Formula; Symmetry; System; Theory; Remark; Result; observed
ReCo2Ge; Fm-3m; on the lattice of MnCo2Ge; DFT (LDA); -; theoretical band gap E_g 0.00 eV; -
Ni3In; P63/mmc; at 12 GPa; DFT-HSE06; -; theoretical band gap E_g 0.00 eV; Ni3In (P63/mmc) at ambient pressure: band gap 0 eV (a metal, no gap)
CdF₆Hf; R3̄; -; DFT-r2SCAN; -; cell volume per atom 18.6 Å³ per atom; -
Sc4NbGa3; I4/mmm; -; DFT-r2SCAN; -; "optical reflectance for 589 nm light 56.77 %; RI at 589 nm 3.248; extinction coefficient k at 589 nm 3.466; RI at 193 nm 1.185; extinction coefficient k at 193 nm 2.277"; -
AuGe₄; Ccce; (010) plane strained biaxially by +2.4%; DFT-HSE06; -; "DOS within ~0.2 eV of E_F 0.324 states/eV per atom; elastic strain energy 6.651 meV per atom; mean in-plane stress (negative in compression) 1.817 GPa"; -
C₆H₈N₂O₂; P2₁/c; under an applied pressure of 1 GPa; HSE06+D3; -; theoretical band gap E_g 3.16 eV; -
Y2CoIr2Rh; C2/m; -; DFT (LDA); -; DOS within ~0.2 eV of E_F 0.864 states/eV per atom; -
monoclinic BaBiO₃; C2/m; -; DFT-HSE06; -; "cell length a 10.60 Å; length of lattice vector b 6.137 Å; unit cell dimension c 6.182 Å; density ρ 7.973 g/cm3; mean nearest-neighbour distance 2.244 Å; lattice parameter β (conventional cell) 125.3 degrees"; "a = 6.182, b = 6.136, c = 8.663 Å (monoclinic distorted perovskite, ceramic, 300 K, X-ray powder diffraction, on the paper's own axes); BaBiO3 (orthorhombic): density 7.88 g/cm³"
As₆Cu₆Hf₂Ta; P3̄1m; (112̄0) plane strained biaxially by +1.5%; DFT-r2SCAN; -; cell volume per atom 16.9 Å³ per atom; -
crystalline borazine (BH₂N); -; under an applied pressure of 2 GPa; r2SCAN+D3(BJ); -; harmonic mean of the directional hole effective masses 6.537 m_0; -
double perovskite Ba₂MoO₆Zn; -; -; DFT-r2SCAN; -; formation energy -2.64 eV atom⁻¹; -
C₃Si₂; Imma; -; HSE06+D3(BJ); -; cell volume per atom 10.4 Å³ per atom; -
VPtS3Se; P3m1; spins ferromagnetic; DFT-r2SCAN; -; "DOS within ~0.4 eV of E_F 0.353 states/eV per atom; electron spin polarization in an energy window around E_F 76.13 %; maximum atom-resolved spin moment 1.322 Bohr magnetons"; -
AgAl₂CuO₄; P6̄m2; -; DFT-r2SCAN; -; theoretical minimum direct band gap 2.311 eV; -
PtSiTa; F4̄3m; -; PET-OMat-S (machine-learned potential); -; energy per atom referenced to the Pnma structure 386.6 meV per atom; -
N₃TaZn₂; C2/m; -; DFT-r2SCAN; -; theoretical minimum direct band gap 1.378 eV; -
Fe₄Pd₂Pt₃; C2/m; -; DFT-HSE06; -; "DOS within ~0.2 eV of E_F 0.227 states/eV per atom; electron spin polarization in an energy window around E_F -23.16 %; maximum atom-resolved spin moment 3.497 Bohr magnetons"; -
CI5NS2; P-1; -; HSE06+D3; doubtful: two programs disagree under rev-vdW-DF2; harmonic mean of the directional hole effective masses 3.225 m_0; -
FeCuAs2O6; R3; -; PET-OMat-S (machine-learned potential); -; cell volume per atom 13.1 Å³ per atom; -
PtSnU; P6̄2m; +1.5% [11̄00] uniaxial strain; PET-OMat-S (machine-learned potential); -; cell volume per atom 22.3 Å³ per atom; unstrained PtSnU (F-43m): volume 24.14 Å³/atom (diffraction)
NiPS3; C2/m; +2% uniaxial strain along [100]; DFT (LDA); doubtful: the gap is so narrow that the bands may be inverted; effective mass of electrons 1.22 m_0; -
stannite-type Cu₂GeTe₄Zn; -; (110) plane strained biaxially by -0.5%; PET-OMAD-S (machine-learned potential); -; cell volume per atom 26.6 Å³ per atom; -
FeSi2; I4/mmm; -; DFT-PBEsol; -; net magnetic moment μ 0.17 μB per atom; -
Y3Ni2MnAl3; P-62m; -1.5% biaxial strain in the (0001) plane; DFT-PBEsol; -; (0001) out-of-plane strain 2.039 %; -
Au₂GaRhSc₄; R3̄m; under an applied pressure of 1.5 GPa; DFT-r2SCAN; -; DOS within ~0.2 eV of E_F 0.584 states/eV per atom; -
AuNi₈RhV₂; P4̄m2; -; MACE-MPA-0 (machine-learned potential); -; lowest ω_opt(Γ) (< 0 if imaginary) 61.95 cm⁻¹; -
CdPb₄S₅; I4/mmm; cell parameters taken from CdPb₄Se₅; DFT-r2SCAN; -; effective mass of electrons 0.29 m_0; -
MgLi3; Pm-3m; on the lattice of MgGa3; DFT-HSE06; -; theoretical band gap E_g 0.00 eV; -
IrNi₃Ti₄; R3̄m; (0001) plane strained biaxially by -1.6%; DFT-PBEsol; -; "DOS within ~0.2 eV of E_F 1.165 states/eV per atom; elastic strain energy 5.760 meV per atom; mean in-plane stress (negative in compression) -4.436 GPa"; -
BrCN; Pmmn; (010) plane strained biaxially by -1.6%; rVV10; -; theoretical band gap E_g 4.50 eV; -
Cd₂Hg₂S₃Se; Pmm2; -; DFT-r2SCAN; -; formation energy -0.49 eV atom⁻¹; -
Ba₂Fe₂O₅; P4/mmm; -; HISS; not the ground state; net magnetic moment μ 1.11 μB per atom; -